DFT results

compound, theory, remark, highest Γ-point phonon frequency [cm⁻¹], experiment
zircon-type yttrium vanadate, SCAN, without LO-TO splitting, 923, highest zone-centre phonon = 891.1 cm⁻¹ (Raman)
NaCl-type strontium monoselenide, HSEsol, without LO-TO splitting, 140, zone-centre TO phonon = 141 cm⁻¹